rock-salt RbH (space group Fm-3m) / PET-OMat (a learned potential that was trained on PBE), at its own relaxed structure and not DFT's / volume 28 Å3/atom; vs measured: volume 27.50 Å³/atom (diffraction)
marcasite-type RuSb2 / HSEsol / volume 21 Å3/atom; vs measured: volume 21.05 Å³/atom (diffraction)
Ni3TeO6 (space group R3) / vdW-DF3-opt2 / Ni spin magnetic moment ms 1.46 μ_B; vs measured: ordered moment 2.03 μB (for Ni, neutron powder diffraction)
samarium scandium oxide (SmScO3) (space group Pnma) / r²SCAN0 / cell length a 5.749 Å / b-axis length 7.935 Å / lattice parameter c 5.495 Å; vs measured: a = 5.762, b = 7.967, c = 5.534 Å (diffraction, on the paper's own axes)
CaTiSiO5 (space group C2/c) / r²SCAN+D3 / shear modulus of a randomly oriented polycrystal 73.7 GPa / polycrystalline elastic modulus E 188 GPa / orientation-averaged Poisson's ratio 0.275 / elastic stiffness constant C11 218 GPa / elastic stiffness constant C12 82.0 GPa / elastic stiffness constant C13 66.5 GPa
TiMn2 Laves phase / revPBE+D3 / Ti spin magnetic moment ms 0.00 μ_B / Mn spin magnetic moment ms 0.00 μ_B
KTaO3 (space group Pm-3m) / PBE0 / volume 13 Å3/atom; vs measured: volume 12.69 Å³/atom (298 K, diffraction)
spinel ZnGa2O4 / PBE / E_form -1.7 eV atom⁻¹
hcp Hf (space group P63/mmc) / r²SCANh / Debye temp. 270 K; vs measured: Debye temperature 252 K (99.96% purity)
schreibersite (Fe3P) / MS2 / volume 11 Å3/atom
Nb4AlC3 (space group P63/mmc) / HSEsol / volume 13 Å3/atom
beta-Bi2Mo2O9 / HSE06, corrected for spin-orbit coupling / E_form -1.6 eV atom⁻¹
calomel (HgCl), lattice parameters and atomic positions from r2SCAN+rVV10 / r²SCANh / calculated smallest direct gap 3.95 eV
neodymium scandium oxide (NdScO3) (space group Pnma) / PBE+D3 / shear modulus of a randomly oriented polycrystal 83.9 GPa / polycrystalline elastic modulus E 215 GPa / orientation-averaged Poisson's ratio 0.284 / elastic stiffness constant C11 277 GPa / elastic stiffness constant C12 110 GPa / elastic stiffness constant C13 125 GPa
theta-Fe4Al13 / LDA / Fe spin magnetic moment ms 0.00 μ_B
corundum-type Mg4Ta2O9 / B3LYP (remark: of the electrons alone, at long wavelengths) / refractive index 1.86 / refractive index anisotropy (Δn) 0.0199
rock-salt RbCl / PBE / maximum Gamma-point phonon wavenumber with the LO-TO correction 161 1/cm / longitudinal-optical (LO) phonon frequency at the Brillouin zone center 161 1/cm; vs measured: zone-centre LO phonon 173 cm⁻¹ (infrared reflectivity oscillator fit)
Co3O4 (space group Fd-3m) / optB88-vdW / bulk modulus B 212 GPa; vs measured: bulk modulus 190 GPa
L12 LuPt3 (space group Pm-3m) / optB86b-vdW / E_form -1.1 eV atom⁻¹
Ce3Pd3Bi4 intermetallic (space group I-43d) / vdW-DF-cx / P-wave velocity 3.61 km/s / transverse speed of sound 1.91 km/s / Debye temp. 219 K
hexagonal perovskite Ba5Ta4O15 / r2SCAN / lattice parameter c 11.854 Å; vs measured: a = 5.79, c = 11.802 Å (powder XRD)
CrF3 (space group R-3c) / BEEF-vdW / Cr spin magnetic moment ms 2.40 μ_B; vs measured: ordered moment 3 μB (rhombohedral VF3 type, for Cr, neutron diffraction)
zinc-blende GaN / LDA / TO(Γ) frequency 553 1/cm; vs measured: zone-centre TO phonon 552 cm⁻¹ (zincblende)
cubic BAs (space group F-43m) / revPBE (remark: of the electrons alone, at long wavelengths) / refractive index 3.15 / refractive index anisotropy (Δn) 0.000; vs measured: refractive index 3.29 (zincblende, 298 K)
CdSc2S4 (space group Fd-3m) / BLYP / volume 24 Å3/atom
MnSiO3 (space group P21/c) / SCAN, Reuss's bound, as under hydrostatic pressure / bulk modulus B 81 GPa; vs measured: bulk modulus 102 GPa (clinopyroxene P21/c)
tetragonal CsAuI3 perovskite / PBEsol / volume 40 Å3/atom; vs measured: volume 41.49 Å³/atom (297 K, diffraction)
MnGa4 intermetallic (space group Im-3m) / vdW-DF2 / P-wave velocity 4.59 km/s / transverse speed of sound 2.83 km/s / Debye temp. 345 K; vs measured: Debye temperature 389 K (cubic PtHg4 type, calorimetric, relaxation calorimetry)
calcium tungsten oxide (CaWO4) (space group I41/a) / PBE / static dielectric constant 11; vs measured: static permittivity 10 (ceramic, microwave frequency, sintered 1150 C)
normal spinel MgAl2O4 / B3LYP / E_form -3.3 eV atom⁻¹; vs measured: formation enthalpy -2307.8 kJ/mol, or -3.417 eV/atom (spinel)
strontium gallium oxide (SrGa2O4) (space group P21/c) / r²SCANh / static dielectric constant 10; vs measured: static permittivity 9.2 (ceramic, microwave frequency, sintered at 1275 C)
HgCl2 (space group Pnma) / MS2 / E_form -0.7 eV atom⁻¹; vs measured: formation enthalpy -224.3 kJ/mol, or -0.7749 eV/atom (orthorhombic)